{"formula": "CoAlB", "sg": "#119", "xc": "r²SCAN", "largest atomic moment [μB]": 0.71, "magnetisation [T]": 0.00, "size of the spin polarisation at Fermi level [%]": 0.00, "lead of parallel spins over the best other order [meV per magnetic atom]": -11}
{"formula": "Ti6CuGa", "sg": "#156", "xc": "r²SCAN", "largest atomic moment [μB]": 1.12, "magnetisation [T]": 0.00, "size of the spin polarisation at Fermi level [%]": 0.00}
{"formula": "LiFeSeS", "sg": "Pna21", "xc": "r2SCAN+rVV10", "largest atomic moment [μB]": 3.43, "magnetisation [T]": 0.00, "lead of parallel spins over the best other order [meV per magnetic atom]": -470}
{"formula": "Ni2TiSiO6", "sg": "#2", "xc": "r2SCAN+U", "largest atomic moment [μB]": 1.70, "magnetisation [T]": 0.00, "lead of parallel spins over the best other order [meV per magnetic atom]": -5}
{"formula": "Cr2Si5O12", "sg": "P-1", "xc": "r2SCAN+U", "largest atomic moment [μB]": 2.97, "magnetisation [T]": 0.00, "lead of parallel spins over the best other order [meV per magnetic atom]": -152}
{"formula": "SrMnGa2O6", "sg": "C2/c", "xc": "r2SCAN+U", "remark": "the magnetic order is undecided", "largest atomic moment [μB]": 2.74, "magnetisation [T]": 0.29, "lead of parallel spins over the best other order [meV per magnetic atom]": 0.0}
{"formula": "Ti5CrIn2", "sg": "I4/mcm", "xc": "r²SCAN", "largest atomic moment [μB]": 2.23, "magnetisation [T]": 0.12, "size of the spin polarisation at Fermi level [%]": 10, "lead of parallel spins over the best other order [meV per magnetic atom]": -5}
{"formula": "LaRuSiO5", "sg": "#19", "xc": "r²SCAN", "remark": "the magnetic order is undecided", "largest atomic moment [μB]": 0.60, "magnetisation [T]": 0.12, "lead of parallel spins over the best other order [meV per magnetic atom]": -6}
{"formula": "HfFe3Ag2As4", "sg": "#11", "xc": "r2SCAN+rVV10", "largest atomic moment [μB]": 2.89, "magnetisation [T]": 0.21, "size of the spin polarisation at Fermi level [%]": 8, "lead of parallel spins over the best other order [meV per magnetic atom]": -18}
{"formula": "Ag6MgMo10O33", "sg": "P1", "xc": "r2SCAN+U", "largest atomic moment [μB]": 0.42, "magnetisation [T]": 0.00, "lead of parallel spins over the best other order [meV per magnetic atom]": -1}
{"formula": "Gd2VO5", "sg": "Cm", "xc": "r2SCAN+U", "largest atomic moment [μB]": 6.83, "magnetisation [T]": 0.12, "lead of parallel spins over the best other order [meV per magnetic atom]": -1}
{"formula": "In2VAsSe6", "sg": "P21/m", "xc": "r2SCAN+rVV10", "remark": "the magnetic order is undecided", "largest atomic moment [μB]": 1.73, "magnetisation [T]": 0.08, "size of the spin polarisation at Fermi level [%]": 58, "lead of parallel spins over the best other order [meV per magnetic atom]": 1}
{"formula": "CsFeSiO4", "sg": "#44", "xc": "r²SCAN", "largest atomic moment [μB]": 3.58, "magnetisation [T]": 0.00, "lead of parallel spins over the best other order [meV per magnetic atom]": -195}
{"formula": "Nb3Mn3GeSiB", "sg": "#174", "xc": "GGA-PBEsol", "largest atomic moment [μB]": 0.87, "magnetisation [T]": 0.02, "size of the spin polarisation at Fermi level [%]": 18, "lead of parallel spins over the best other order [meV per magnetic atom]": -7}
{"formula": "PdC", "sg": "#143", "xc": "r2SCAN+rVV10", "remark": "the magnetic order is undecided", "largest atomic moment [μB]": 0.49, "magnetisation [T]": 0.21, "size of the spin polarisation at Fermi level [%]": 76, "lead of parallel spins over the best other order [meV per magnetic atom]": 0.0}
{"formula": "Mn3Si", "sg": "#223", "experiment": "Mn3Si (DO3, Fm-3m): ordered moment = 1.72 μB (for Mn, B site)", "xc": "OFR2", "largest atomic moment [μB]": 1.39, "magnetisation [T]": 0.00, "size of the spin polarisation at Fermi level [%]": 0.00, "lead of parallel spins over the best other order [meV per magnetic atom]": -47}
{"formula": "Ba2La2NiAs4", "sg": "#72", "xc": "r²SCAN", "largest atomic moment [μB]": 0.47, "magnetisation [T]": 0.00, "size of the spin polarisation at Fermi level [%]": 0.00, "lead of parallel spins over the best other order [meV per magnetic atom]": -10}
{"formula": "CaLa2IrO6", "sg": "C2/m", "xc": "r²SCAN", "remark": "the magnetic order is undecided", "largest atomic moment [μB]": 0.49, "magnetisation [T]": 0.08, "size of the spin polarisation at Fermi level [%]": 100, "lead of parallel spins over the best other order [meV per magnetic atom]": 0.0}
{"formula": "YNiCoO4", "sg": "#11", "xc": "r2SCAN+U", "largest atomic moment [μB]": 2.54, "size of the spin polarisation at Fermi level [%]": 100}
{"formula": "BaV2Sb2", "sg": "C2/m", "xc": "r²SCAN", "largest atomic moment [μB]": 1.59, "magnetisation [T]": 0.00, "size of the spin polarisation at Fermi level [%]": 0.00, "lead of parallel spins over the best other order [meV per magnetic atom]": -83}
{"formula": "CuCr2O4", "sg": "I41/amd", "experiment": "ordered moment = 2.61 μB (for Cr, the total of its ferrimagnetic and antiferromagnetic components, at 2 K, by neutron diffraction, on a powder), saturation moment per atom = 0.071 μB (tetragonal spinel (c/a < 1), approximate)", "xc": "r2SCAN+U", "largest atomic moment [μB]": 2.40, "magnetisation [T]": 0.82, "lead of parallel spins over the best other order [meV per magnetic atom]": 4}
{"formula": "Cs4Cu4MgCoAlF24", "sg": "#10", "xc": "r2SCAN+U", "remark": "the magnetic order is undecided", "largest atomic moment [μB]": 3.12, "magnetisation [T]": 0.09, "lead of parallel spins over the best other order [meV per magnetic atom]": -59}
{"formula": "FeRe3O12", "sg": "#176", "xc": "r2SCAN+U", "remark": "the magnetic order is undecided", "largest atomic moment [μB]": 4.05, "magnetisation [T]": 0.18, "lead of parallel spins over the best other order [meV per magnetic atom]": 0.0}
{"formula": "CaNiMoO4(O2)", "sg": "P-1", "xc": "r2SCAN+U", "largest atomic moment [μB]": 1.66, "magnetisation [T]": 0.00, "lead of parallel spins over the best other order [meV per magnetic atom]": -18}
{"formula": "LaNbF7", "sg": "#4", "xc": "HSE06+D3", "remark": "the magnetic order is undecided", "largest atomic moment [μB]": 0.47, "magnetisation [T]": 0.00, "lead of parallel spins over the best other order [meV per magnetic atom]": -1}
{"formula": "CoPt2IrTe6", "sg": "R3m", "xc": "r2SCAN+rVV10", "remark": "the magnetic order is undecided", "largest atomic moment [μB]": 1.30, "magnetisation [T]": 0.00, "size of the spin polarisation at Fermi level [%]": 0.00, "lead of parallel spins over the best other order [meV per magnetic atom]": 0.0}
{"formula": "K3Ca2Ni4Fe2O16", "sg": "#164", "xc": "r²SCAN", "remark": "the magnetic order is undecided", "largest atomic moment [μB]": 1.21, "magnetisation [T]": 0.21, "size of the spin polarisation at Fermi level [%]": 53, "lead of parallel spins over the best other order [meV per magnetic atom]": 1}
{"formula": "Ba6Ni3Sc2IrO18", "sg": "#166", "xc": "HSE", "remark": "the magnetic order is undecided", "largest atomic moment [μB]": 1.20, "magnetisation [T]": 0.00}
{"formula": "Ba2La4Al3Ti2WO18", "sg": "#1", "xc": "HSE", "remark": "the magnetic order is undecided", "largest atomic moment [μB]": 0.94, "magnetisation [T]": 0.00, "lead of parallel spins over the best other order [meV per magnetic atom]": -69}
{"formula": "Ir2MnSi", "sg": "#139", "xc": "r²SCAN", "largest atomic moment [μB]": 3.67, "magnetisation [T]": 0.00, "size of the spin polarisation at Fermi level [%]": 0.00, "lead of parallel spins over the best other order [meV per magnetic atom]": -15}
{"formula": "VO2", "sg": "#216", "xc": "r2SCAN+U", "largest atomic moment [μB]": 1.23, "magnetisation [T]": 0.17, "lead of parallel spins over the best other order [meV per magnetic atom]": 10}
{"formula": "Ta2Cr4SiC4P", "sg": "#51", "xc": "r²SCAN", "remark": "the magnetic order is undecided", "largest atomic moment [μB]": 1.96, "magnetisation [T]": 0.66, "size of the spin polarisation at Fermi level [%]": 26, "lead of parallel spins over the best other order [meV per magnetic atom]": 1}